{"formula": "AgO₂", "sg": "Cmcm", "case": "on the lattice of CuO2", "xc": "PBE+D3(BJ)", "computed band gap [eV]": 0.00}
{"formula": "ordered Hf₀.₂₅Zr₀.₇₅Si", "sg": "Pm", "xc": "DFT-LDA", "formation energy from the elements [eV per atom]": -1.01}
{"formula": "GeSi5", "sg": "P3m1", "xc": "GGA-PBEsol", "elastic modulus C33 [GPa]": 186.7, "elastic modulus C44 [GPa]": 54.59, "Poisson's ratio (Hill)": 0.225, "theoretical Vickers hardness (Hv, empirical model) [GPa]": 9.122, "longitudinal sound velocity vl (polycrystalline) [km/s]": 7.685, "transverse wave speed cT in a polycrystalline solid [km/s]": 4.577}
{"formula": "MgCd₂SSe₂", "sg": "Imm2", "case": "-3.6% biaxial strain in the (001) plane", "xc": "GGA-PBE", "remark": "without LO-TO splitting", "maximum zone-center phonon frequency (no LO-TO splitting) [1/cm]": 324}
{"formula": "Fe₄Co", "sg": "Fmmm", "xc": "GGA-PBE", "distance from Co to its farthest first-shell neighbor [Å]": 2.460}
{"formula": "GaAlNP", "sg": "Pmm2", "case": "-1.5% uniaxial strain along [100]", "xc": "GGA-PBE", "remark": "doubtful", "density of states within about 0.2 eV of the Fermi energy [states/eV per atom]": 0.057}
{"formula": "Mg₂BVO₆", "sg": "R3", "case": "-4.5% uniaxial strain along [11-20]", "xc": "HSE06 hybrid DFT", "computed Eg^dir [eV]": 4.545}
{"formula": "Y₄PTe₃", "sg": "Pm3̄m", "xc": "GGA-PBE", "G_Hill [GPa]": 32.26, "E_VRH [GPa]": 83.47, "elastic modulus C11 [GPa]": 167.2, "elastic modulus C12 [GPa]": 17.52, "elastic modulus C44 [GPa]": 16.87}
{"formula": "Ga3InAlN5", "sg": "Cm", "xc": "GGA-PBE", "computed Eg^dir [eV]": 1.020}
{"formula": "AgLiZnS₂", "sg": "I4̄m2", "xc": "SCAN", "remark": "doubtful: it includes the strain energy of another functional's geometry", "formation energy from the elements [eV per atom]": -0.60}
{"formula": "cubic TiO₂", "sg": "Fm3̄m", "xc": "rigid-ion Morse (force field)", "minimum optical phonon frequency ω_min at the Γ point (imaginary modes negative) [1/cm]": 114.0}
{"formula": "ordered Ge₀.₅Si₂.₅N₄", "sg": "I4̄", "case": "-1.5% biaxial strain in the (001) plane", "xc": "SevenNet-l3i5 (machine-learned potential)", "mean atomic volume [Å3/atom]": 9.9}
{"formula": "ordered Mg₀.₅Zn₀.₅Sn₂O₅", "sg": "Amm2", "case": "+2% biaxial strain in the (001) plane, other dimensions held", "xc": "r2SCAN meta-GGA", "E_strained − E_unstrained [meV/atom]": 10.29, "mean biaxial stress (tension positive) [GPa]": 6.426}
{"formula": "Zn3SSeTe", "sg": "P3m1", "xc": "GGA-PBE", "elastic modulus C13 [GPa]": 30.71, "elastic modulus C33 [GPa]": 104.6, "elastic modulus C44 [GPa]": 22.69, "Poisson's ratio (Hill)": 0.291, "longitudinal sound velocity vl (polycrystalline) [km/s]": 4.238, "transverse wave speed cT in a polycrystalline solid [km/s]": 2.302}
{"formula": "high-temperature tetragonal NbPO₅", "case": "-2% biaxial strain in the (001) plane", "xc": "PET-OMat-S (machine-learned potential)", "minimum optical phonon frequency ω_min at the Γ point (imaginary modes negative) [1/cm]": -60.14}
{"formula": "ordered Si₀.₅Ge₀.₅", "sg": "Pmma", "case": "-1.6% uniaxial strain along [001]", "xc": "GGA-PBE", "mean atomic volume [Å3/atom]": 22.0}
{"formula": "In₃Te₄", "sg": "Fd3̄m", "xc": "r2SCAN+D4", "density of states within about 0.4 eV of the Fermi energy [states/eV per atom]": 0.323}
{"formula": "Ba2FeWO6", "sg": "Fm-3m", "case": "+1% biaxial strain in the (001) plane", "measured": "unstrained Ba2FeWO6 (Fm-3m): volume = 13.46 Å³/atom (diffraction)", "xc": "CHGNet 0.3.0 (machine-learned potential)", "mean atomic volume [Å3/atom]": 14.2}
{"formula": "TiVW₂N₂", "sg": "C222₁", "case": "-3% biaxial strain in the (001) plane", "xc": "PET-OMat-S (machine-learned potential)", "mean atomic volume [Å3/atom]": 11.4}
{"formula": "Ga₅AlP₅As", "sg": "Cm", "case": "+0.5% biaxial strain in the (001) plane", "xc": "MACE-MPA-0 (machine-learned potential)", "mean atomic volume [Å3/atom]": 21.3}
{"formula": "C11b Cr₂Al", "sg": "I4/mmm", "case": "+2% uniaxial strain along [110]", "xc": "GGA-PBEsol", "minimum optical phonon frequency ω_min at the Γ point (imaginary modes negative) [1/cm]": 215.4}
{"formula": "Mo4S5SeTe2", "sg": "P3m1", "xc": "r2SCAN+rVV10", "remark": "doubtful: so small a gap may close between the k-points", "computed band gap [eV]": 0.02}
{"formula": "ordered K₀.₅Li₀.₅S", "sg": "P6₃/mmc", "xc": "GGA-PBEsol", "average electron effective mass [m_e]": 0.43}
{"formula": "ordered PbZrS₀.₅Se₂.₅", "sg": "Amm2", "xc": "DFT-LDA", "computed band gap [eV]": 0.15}
{"formula": "YIn₄N₅", "sg": "I4/mmm", "xc": "PET-OMat-S (machine-learned potential)", "minimum optical phonon frequency ω_min at the Γ point (imaginary modes negative) [1/cm]": 80.96}
{"formula": "Au3In", "sg": "Pm-3m", "xc": "GGA-PBEsol", "remark": "doubtful", "mean Fermi velocity ⟨vF⟩ [10⁵ m/s]": 11.63}
{"formula": "Mn₃ZnN", "sg": "Pm3̄m", "case": "-3% biaxial strain in the (001) plane", "xc": "PET-OMat-S (machine-learned potential)", "E_strained − E_unstrained [meV/atom]": 20.04, "mean biaxial stress (tension positive) [GPa]": -11.30}
{"formula": "ZrO₂", "sg": "P4₂/nmc", "case": "+2.4% uniaxial strain along [110]", "measured": "unstrained ZrO2 (tetragonal, P42/nmc): band gap = 5.8 eV", "xc": "HSE06 hybrid DFT", "computed band gap [eV]": 5.49}
{"formula": "cinnabar (HgS)", "sg": "P3₂21", "measured": "band gap = 2.0 eV (red form)", "xc": "r2SCAN+D3(BJ)", "computed band gap [eV]": 1.69}
{"formula": "L12 Cu₃Ag", "sg": "Pm3̄m", "case": "+1% biaxial strain in the (001) plane", "xc": "PET-OMat-S (machine-learned potential)", "mean atomic volume [Å3/atom]": 13.4}
{"formula": "MgZrN₂", "sg": "R3̄m", "case": "on the lattice of CdZrN2", "xc": "GGA-PBE", "average nearest-neighbor distance [Å]": 2.327, "⟨d⟩ from the Mg site to its 6 NNs [Å]": 2.433}
{"formula": "Zn2SnGeO6", "sg": "R3", "case": "-1.2% biaxial strain in the (0001) plane", "xc": "GLLB-SC", "computed Eg^dir [eV]": 4.309}